Simulation summary

## B2 CoAl
DFT-r2SCAN results
site magnetic moment (max.): 0.59 μ_B
volume magnetization μ0M: 0.00 T
spin polarization ratio at the Fermi energy (absolute value): 0.0 %
energy change from FM to the most stable non-FM ordering: -21 meV per magnetic atom

## NaFe3O2N2 in R-3m
DFT-r2SCAN results
remark: the magnetic order is undecided
site magnetic moment (max.): 3.76 μ_B
volume magnetization μ0M: 0.00 T
spin polarization ratio at the Fermi energy (absolute value): 0.0 %
energy change from FM to the most stable non-FM ordering: -71 meV per magnetic atom

## KFeO3 in Fd-3m
r2SCAN+U results
site magnetic moment (max.): 2.87 μ_B
volume magnetization μ0M: 0.56 T
energy change from FM to the most stable non-FM ordering: 8 meV per magnetic atom

## EuOBr in P4/nmm
r2SCAN+rVV10 results
remark: the magnetic order is undecided
site magnetic moment (max.): 5.99 μ_B
volume magnetization μ0M: 1.14 T
spin polarization ratio at the Fermi energy (absolute value): 100 %
energy change from FM to the most stable non-FM ordering: 1 meV per magnetic atom

## ScFe4Si8 in I4/mmm
DFT-r2SCAN results
remark: the magnetic order is undecided
site magnetic moment (max.): 0.43 μ_B
volume magnetization μ0M: 0.00 T
spin polarization ratio at the Fermi energy (absolute value): 0.0 %
energy change from FM to the most stable non-FM ordering: -1 meV per magnetic atom

## Li3TcO4 in Cmmm
DFT-r2SCAN results
site magnetic moment (max.): 0.94 μ_B
volume magnetization μ0M: 0.00 T

## Li9Mn4Ti3O16 in P1
DFT-r2SCAN results
remark: the magnetic order is undecided
site magnetic moment (max.): 3.72 μ_B
volume magnetization μ0M: 0.68 T
spin polarization ratio at the Fermi energy (absolute value): 59 %
energy change from FM to the most stable non-FM ordering: 1 meV per magnetic atom

## Sr4Ca5Al8 in P-6m2
DFT-r2SCAN results
site magnetic moment (max.): 0.11 μ_B
volume magnetization μ0M: 0.01 T
spin polarization ratio at the Fermi energy (absolute value): 8 %
energy change from FM to the most stable non-FM ordering: 7.2 meV per magnetic atom

## Ce2Mg3Al7C8 in P3m1
DFT-r2SCAN results
site magnetic moment (max.): 0.47 μ_B
volume magnetization μ0M: 0.05 T
spin polarization ratio at the Fermi energy (absolute value): 52 %

## GdMg5Cu2 in Immm
DFT-PBE results
site magnetic moment (max.): 7.01 μ_B
volume magnetization μ0M: 0.00 T
spin polarization ratio at the Fermi energy (absolute value): 0.0 %
energy change from FM to the most stable non-FM ordering: -6 meV per magnetic atom

## CsMgFeSe3 in Cmcm
r2SCAN+rVV10 results
site magnetic moment (max.): 3.51 μ_B
volume magnetization μ0M: 0.00 T
energy change from FM to the most stable non-FM ordering: -220 meV per magnetic atom

## Ca2ThMn4Si4 in I4/mmm
DFT-r2SCAN results
site magnetic moment (max.): 3.48 μ_B
volume magnetization μ0M: 0.00 T
spin polarization ratio at the Fermi energy (absolute value): 0.0 %
energy change from FM to the most stable non-FM ordering: -170 meV per magnetic atom

## NbMo6S8 in R-3
DFT-r2SCAN results
site magnetic moment (max.): 1.20 μ_B
volume magnetization μ0M: 0.05 T
spin polarization ratio at the Fermi energy (absolute value): 32 %
energy change from FM to the most stable non-FM ordering: 24.3 meV per magnetic atom

## Ni2Hf3Ta2O13 in C2/m
DFT-PBE results
site magnetic moment (max.): 1.53 μ_B
volume magnetization μ0M: 0.00 T
energy change from FM to the most stable non-FM ordering: -22 meV per magnetic atom

## KNa2CrF6 in Fm-3m
r2SCAN+U results
site magnetic moment (max.): 2.39 μ_B
volume magnetization μ0M: 0.22 T
energy change from FM to the most stable non-FM ordering: 0.0 meV per magnetic atom

## B2 FeCo
DFT-PBE results
site magnetic moment (max.): 2.81 μ_B
volume magnetization μ0M: 2.30 T
spin polarization ratio at the Fermi energy (absolute value): 58 %
energy change from FM to the most stable non-FM ordering: 152 meV per magnetic atom
experiment: ordered moment = 2.9 μB (for Fe), saturation magnetisation = 2.433 T (wairauite)

## LiCu2F6 in C2
DFT-r2SCAN results
site magnetic moment (max.): 1.08 μ_B
volume magnetization μ0M: 0.00 T

## U5ON3 in P3m1
DFT-r2SCAN results
site magnetic moment (max.): 1.80 μ_B
volume magnetization μ0M: 0.22 T
spin polarization ratio at the Fermi energy (absolute value): 4 %
energy change from FM to the most stable non-FM ordering: -8.2 meV per magnetic atom

## Mn2Fe3Ti3O12 in P1
r2SCAN+U results
site magnetic moment (max.): 4.13 μ_B
volume magnetization μ0M: 0.77 T
energy change from FM to the most stable non-FM ordering: -71.2 meV per magnetic atom

## URhSi in Pnma
DFT-r2SCAN results
site magnetic moment (max.): 2.23 μ_B
volume magnetization μ0M: 0.00 T
spin polarization ratio at the Fermi energy (absolute value): 0.0 %
energy change from FM to the most stable non-FM ordering: -31 meV per magnetic atom
experiment: ordered moment = 0.5 μB (for U), saturation moment per atom = 0.1903 μB (single crystal, 2 K, SQUID magnetometry)

## diaboleite (Pb2Cu(OH)4Cl2)
r2SCAN+rVV10 results
site magnetic moment (max.): 0.69 μ_B
volume magnetization μ0M: 0.00 T
energy change from FM to the most stable non-FM ordering: -9 meV per magnetic atom

## CdFeO3 in R-3
DFT-HSE06 results
site magnetic moment (max.): 3.88 μ_B
volume magnetization μ0M: 0.00 T

## MnNiP in F-43m
DFT-r2SCAN results
site magnetic moment (max.): 3.62 μ_B
volume magnetization μ0M: 1.16 T
spin polarization ratio at the Fermi energy (absolute value): 100 %
energy change from FM to the most stable non-FM ordering: 140 meV per magnetic atom

## La2CrVO6 in P21/c
r2SCAN+rVV10 results
site magnetic moment (max.): 2.28 μ_B
volume magnetization μ0M: 0.10 T
energy change from FM to the most stable non-FM ordering: -72 meV per magnetic atom